According to PET-OMAD-S (machine-learned potential), tetragonal KCu4S3 in P4/mmm has a VRH shear modulus G of 17.40 GPa, an aggregate Young's modulus Y (VRH) of 46.77 GPa, a second-order elastic constant C11 of 88.88 GPa, a second-order elastic constant C12 of 27.67 GPa, a second-order elastic constant C13 of 39.33 GPa and a second-order elastic constant C33 of 62.43 GPa.
At the DSH level, orthorhombic CaIn2O4 (calcium indate) in Cmcm shows a calculated smallest direct gap of 4.441 eV. In experiments on CaIn2O4 (orthorhombic, Pnma), the band gap is 3.88 eV (powder, diffuse reflectance).
At the MVS level, tetragonal MgGe3O4 in I4mm (remark: doubtful) shows a hole effective mass (harmonic mean over directions) of 1.514 m₀.
At the OFR2 level, hexagonal YAuSi in P-6m2 shows a formation enthalpy of -0.88 eV/atom.
At the PBEsol level, orthorhombic Bi2GeO5 in Cmc21 ((100) plane strained biaxially by +1.5%, remaining dimensions unchanged) shows a lowest optical phonon frequency at Γ (imaginary shown as negative) of 57.60 cm-1, a direction-averaged optical dielectric constant of 5.354 and a directionally averaged long-wavelength refractive index of 2.314.
According to HSE06+D3(BJ), monoclinic Mo2S2SeTe in Cm has an atomic volume of 18.5 Å3/atom.
At the HSEsol+SOC level, tetragonal ScPdGaAl4 in P4/mmm shows a DOS near EF (about ±0.2 eV) of 0.260 states/eV per atom.
According to HSE06, monoclinic Sr2Zn2In2GaSn3 in C2 has a DOS near EF (about ±0.2 eV) of 0.242 states/eV per atom.
At the vdW-DF-C09 level, Ti6CSb2 in P-62m shows a calculated Eg of 0.00 eV.
At the PET-OMat-S (machine-learned potential) level, rhombohedral In3GaP3Sb in R3m (under uniaxial strain of +1.5% in the [1-100] direction) shows a strain energy Es of 1.576 meV per atom and a σ_uniaxial (tensile > 0) of 1.230 GPa.
At the PBEsol level, orthorhombic MgZn2SeTe2 in Imm2 shows a formation enthalpy of -0.64 eV/atom.
According to rVV10, monoclinic Si3GeS4 in Cm has an atomic volume of 23.0 Å3/atom.
At the PBEsol level, tetragonal ZrMo3C4 in I4/mmm (keeping the ZrTa3C4 lattice) shows a DOS near EF (about ±0.2 eV) of 0.592 states/eV per atom.
At the r2SCAN level, cubic NH4At in P-43m shows a lattice parameter a of 4.437 angstrom, a density of 4.336 g/cc, a mean nearest-neighbour (NN) spacing of 1.328 angstrom and an average distance between At and its 4 nearest neighbours of 2.811 angstrom.
At the mBEEF level, zincblende SnGe (biaxially strained by -0.75% in the (110) plane) shows an atomic volume of 28.5 Å3/atom.
According to HSE06, CaY2SnO6 in R3 (+1.5% biaxial strain in the (10-10) plane) (remark: without LO-TO splitting) has an ω_max(Γ) of 598 cm-1.
At the TPSS level, cubic K2TaRuO6 in Fm-3m shows a magnetization M of 0.21 Bohr magnetons per atom.
At the SOGGA11 level, orthorhombic Ta2TiW3 in Cmmm shows a formation enthalpy of -0.02 eV/atom.
At the PBEsol level, hexagonal LuAlCO in P63mc shows a lowest optical phonon frequency at Γ (imaginary shown as negative) of 72.86 cm-1, a direction-averaged optical dielectric constant of 7.494, a mean phonon thermal conductivity κph at a temperature of 300 K of 20.92 W/m-K, an in-plane (⊥ c) lattice thermal conductivity at 300 K of 22.86 W/m-K, a directionally averaged lattice thermal conductivity at 300 K without isotope scattering of 20.94 W/m-K and a directionally averaged long-wavelength refractive index of 2.737.
According to WC, trigonal Mn2NiPt9 in P-3m1 (biaxially strained by +2.4% in the (0001) plane) has a calculated Eg of 0.00 eV.
At the HSE06 level, cubic TiNiPtAl in F-43m (at 8 GPa) shows a calculated Eg of 0.00 eV.
According to SevenNet-0 (machine-learned potential), orthorhombic LaYAg2 in Amm2 (remark: without LO-TO splitting) has an ω_max(Γ) of 115 cm-1.
At the r2SCAN level, tetragonal Be2CdZnTe4 in I-4 shows a formation enthalpy of -0.49 eV/atom.
According to r2SCAN, orthorhombic TiRu5 in Cmmm has an atomic volume of 14.0 Å3/atom.
At the PBEsol level, triclinic GaB4As3PSb in P1 (under uniaxial strain of -1.6% in the [100] direction) shows an atomic volume of 15.3 Å3/atom.
At the LDA level, tetragonal LiBiF4 in I41/amd shows a calculated Eg of 4.46 eV.
According to optPBE-vdW, tetragonal ZnSnSb2 (zinc tin antimonide) in I-42d (biaxially strained by +3.6% in the (001) plane) has a calculated Eg of 0.00 eV. In the lab, unstrained ZnSnSb2 (I-42d) shows a band gap of 0.4 eV.
At the PBEsol level, monoclinic Y4Te3SeF4 in Cm (remark: doubtful) shows a static εr of 22.6.
According to rVV10, tetragonal GeSe2 (germanium diselenide) in I-42d (biaxially strained by +3% in the (110) plane) (remark: doubtful: it relaxed to a cell whose proportions differ from the given one's by over 8%) has a calculated smallest direct gap of 1.095 eV. In the lab, unstrained GeSe2 (P21/c) shows a band gap of 2.5 eV (crystalline).
According to LDA, orthorhombic Hf3Ti2In in Cmmm has an atomic volume of 19.0 Å3/atom.
At the PBEsol level, monoclinic Au5Sn in C2/m shows an atomic volume of 17.9 Å3/atom. Measurements on Au5Sn (R32) find a volume of 17.88 Å³/atom (diffraction).
At the PBEsol level, rhombohedral Sc2ZnO4 in R3m shows a hole effective mass (harmonic mean over directions) of 1.032 m₀, a VRH shear modulus G of 57.53 GPa, an aggregate Young's modulus Y (VRH) of 154.4 GPa, a second-order elastic constant C11 of 265.9 GPa and a second-order elastic constant C12 of 162.4 GPa.